Calculated properties

Co3NiV8 (Pm-3m) by PBEsol → density of states within about 0.4 eV of the Fermi level 1.553 states/eV per atom, spin polarisation near the Fermi level 5.12 %
HfTe (P-6m2) by SevenNet-0 (machine-learned potential) (remark: without LO-TO splitting) → highest zone-center phonon frequency 169 cm-1
HfCo<sub>6</sub>Ge<sub>3</sub>Si<sub>3</sub> (P-6m2), +0.75% uniaxial strain along [11-20] by PBEsol → lattice constant c 7.619 Å, density 8.643 g/cm³, mean distance to the nearest neighbour 2.390 Å, shortest distance from Co to its first shell of neighbours 2.351 Å, longest distance from Co to its first shell of neighbours 2.576 Å, mean transverse strain -0.159 %
In<sub>2</sub>GaAl<sub>2</sub>Sb<sub>5</sub> (Cm) by rSCAN → calculated smallest direct gap 0.714 eV
WMoO6 (P4mm), +0.75% biaxial strain in the (001) plane by PET-MAD-S 1.6 (machine-learned potential) → lowest optical phonon at the zone centre (negative if imaginary) -214.5 cm⁻¹
BaSnHf2O6 (P4/mmm) by PBEsol → density 8.386 g/cm³, mean distance to the nearest neighbour 2.226 Å, lattice constant a 4.126 Å, lattice constant c 8.247 Å, mean distance from the Sn site to its 12 nearest neighbours 2.907 Å
ZnSc<sub>2</sub>O<sub>4</sub> spinel, -1% biaxial strain in the (001) plane by PBEsol → calculated smallest direct gap 3.019 eV
hexagonal antiperovskite SbBa<sub>3</sub>N by optB88-vdW → formation energy -1.21 eV/atom
platinum diantimonide (PtSb<sub>2</sub>) (Pa-3), on the lattice of PtBi2 by PBE → density of states within about 0.4 eV of the Fermi level 0.273 states/eV per atom
ordered W<sub>0.875</sub>Mo<sub>0.125</sub> (P-4m2), -3% uniaxial strain along [110] by EAM (force field) → volume 16.4 Å³/atom
Ba<sub>2</sub>LaNbO<sub>6</sub> (Fm-3m) by MACE-MPA-0 (machine-learned potential) → volume 16.9 Å³/atom; vs experiment: Ba2LaNbO6 (C2/m): volume 16.10 Å³/atom (diffraction)
cubic PTO, at 5 GPa by CHGNet 0.3.0 (machine-learned potential) (remark: without LO-TO splitting) → highest zone-center phonon frequency 442 cm-1; vs experiment: PbTiO3 (tetragonal perovskite, P4mm) at ambient pressure: highest zone-centre phonon 626.8 cm⁻¹ (ceramic, 300 K, unpolarised Raman)